{"compound": "pyrite-type F2Mg", "measured": "F2Mg (P42/mnm): optical gap 11.8 eV (single crystal, approximate one-photon absorption edge), density 3.17 g/cm³ (ceramic, hot-pressed)", "method": "DFT-HSE06", "calculated smallest direct band-gap energy E_g,dir [eV]": 9.32, "calculated density [g cm⁻³]": 3.41, "energy relative to competing phases [meV/atom]": 69}
{"compound": "Cl4NbO3Ta", "space_group": "P1, no. 1", "method": "DFT-HSE06", "calculated smallest direct band-gap energy E_g,dir [eV]": 3.87}
{"compound": "BiCuI2O", "space_group": "P4/nmm, no. 129", "method": "DFT-HSE06", "calculated smallest direct band-gap energy E_g,dir [eV]": 1.00}
{"compound": "AgBaTe3Y", "space_group": "Cmcm, no. 63", "method": "DFT-HSE06", "calculated smallest direct band-gap energy E_g,dir [eV]": 1.68}
{"compound": "C2LiN4Sc", "space_group": "P2/m, no. 10", "method": "DFT-HSE06", "calculated smallest direct band-gap energy E_g,dir [eV]": 3.18}
{"compound": "Bi2S2Se", "space_group": "R-3m, no. 166", "method": "DFT-HSE06", "calculated smallest direct band-gap energy E_g,dir [eV]": 1.41, "calculated band gap with SOC [eV]": 0.69}
{"compound": "Ba2H3I", "space_group": "P-3m1", "method": "DFT-HSE06", "calculated smallest direct band-gap energy E_g,dir [eV]": 3.55}
{"compound": "Cs3H3S2", "space_group": "C2/m, no. 12", "method": "DFT-HSE06", "calculated smallest direct band-gap energy E_g,dir [eV]": 3.76}
{"compound": "SbTe2Tl", "space_group": "R-3m, no. 166", "method": "DFT-HSE06", "calculated smallest direct band-gap energy E_g,dir [eV]": 0.33}
{"compound": "pyrochlore Lu2O7Sn2", "method": "DFT-HSE06", "calculated smallest direct band-gap energy E_g,dir [eV]": 4.42}
{"compound": "delafossite CuO2Y", "space_group": "R-3m, no. 166", "method": "DFT-r2SCAN", "calculated smallest direct band-gap energy E_g,dir [eV]": 2.95}
{"compound": "F6P2Se6W3", "space_group": "P321, no. 150", "method": "DFT-HSE06", "calculated smallest direct band-gap energy E_g,dir [eV]": 2.08}
{"compound": "BrDyO", "space_group": "P4/nmm, no. 129", "method": "DFT-HSE06", "remark": "4f levels left out", "calculated smallest direct band-gap energy E_g,dir [eV]": 5.64}
{"compound": "LaTeF", "space_group": "P63/mmc", "method": "DFT-HSE06", "calculated smallest direct band-gap energy E_g,dir [eV]": 1.62}
{"compound": "BeKP", "space_group": "P63/mmc, no. 194", "method": "DFT-HSE06", "calculated smallest direct band-gap energy E_g,dir [eV]": 1.96, "calculated density [g cm⁻³]": 2.11, "energy relative to competing phases [meV/atom]": 30}
{"compound": "scheelite-type KO4Re", "method": "DFT-r2SCAN", "calculated smallest direct band-gap energy E_g,dir [eV]": 4.59}
{"compound": "Mg2P2Se6", "space_group": "P21/c, no. 14", "method": "r2SCAN+rVV10", "calculated smallest direct band-gap energy E_g,dir [eV]": 2.35}
{"compound": "Cd8O11Rb6", "space_group": "C2/c, no. 15", "method": "DFT-HSE06", "calculated smallest direct band-gap energy E_g,dir [eV]": 2.11}
{"compound": "NaS2Sb", "space_group": "Cc, no. 9", "measured": "NaS2Sb (alloy, Fm-3m): smallest direct gap 2.0 eV (film, optical absorption)", "method": "DFT-HSE06", "calculated smallest direct band-gap energy E_g,dir [eV]": 1.73}
{"compound": "BiO4Ta", "space_group": "C2/c, no. 15", "measured": "BiO4Ta (P-1): band gap 2.77 eV (powder, UV-visible diffuse reflectance)", "method": "DFT-HSE06", "calculated smallest direct band-gap energy E_g,dir [eV]": 4.21}
{"compound": "Na2O2", "space_group": "P-62m", "method": "DFT-HSE06", "calculated smallest direct band-gap energy E_g,dir [eV]": 4.41}
{"compound": "vacancy-ordered double perovskite Cl6Cs2Pt", "measured": "optical gap 2.16 eV (powder)", "method": "DFT-HSE06", "calculated smallest direct band-gap energy E_g,dir [eV]": 3.31}
{"compound": "ClF", "space_group": "P21/c, no. 14", "method": "DFT-HSE06", "calculated smallest direct band-gap energy E_g,dir [eV]": 3.81}
{"compound": "MgN2Ti", "space_group": "Pmmn, no. 59", "method": "DFT-HSE06", "calculated smallest direct band-gap energy E_g,dir [eV]": 1.64}
{"compound": "Al2Ga3O12Sc3", "space_group": "Ia-3d, no. 230", "method": "DFT-HSE06", "calculated smallest direct band-gap energy E_g,dir [eV]": 5.79}
{"compound": "LiRhSeS", "space_group": "P-3m1", "method": "r2SCANh", "calculated smallest direct band-gap energy E_g,dir [eV]": 1.81, "calculated density [g cm⁻³]": 5.46}
{"compound": "Cs2Sb2Si", "space_group": "Ibam, no. 72", "method": "DFT-HSE06", "calculated smallest direct band-gap energy E_g,dir [eV]": 1.60}
{"compound": "NaSbTe2", "space_group": "R-3m", "measured": "NaSbTe2 (alloy, Fm-3m): band gap 0.47 eV", "method": "r2SCAN+rVV10", "calculated smallest direct band-gap energy E_g,dir [eV]": 1.22}
{"compound": "AlI4Li", "space_group": "I-4, no. 82", "method": "DFT-HSE06", "calculated smallest direct band-gap energy E_g,dir [eV]": 4.68}
{"compound": "PdS2Tl2", "space_group": "Pbam, no. 55", "method": "DFT-HSE06", "calculated smallest direct band-gap energy E_g,dir [eV]": 1.32, "calculated band gap with SOC [eV]": 0.51}
{"compound": "BrIZn", "space_group": "I212121, no. 24", "method": "DFT-HSE06", "calculated smallest direct band-gap energy E_g,dir [eV]": 4.23}
{"compound": "O3PbSr", "space_group": "R3c, no. 161", "measured": "O3PbSr (Pnma): band gap 1.76 eV (optical)", "method": "r2SCAN+rVV10", "calculated smallest direct band-gap energy E_g,dir [eV]": 0.91}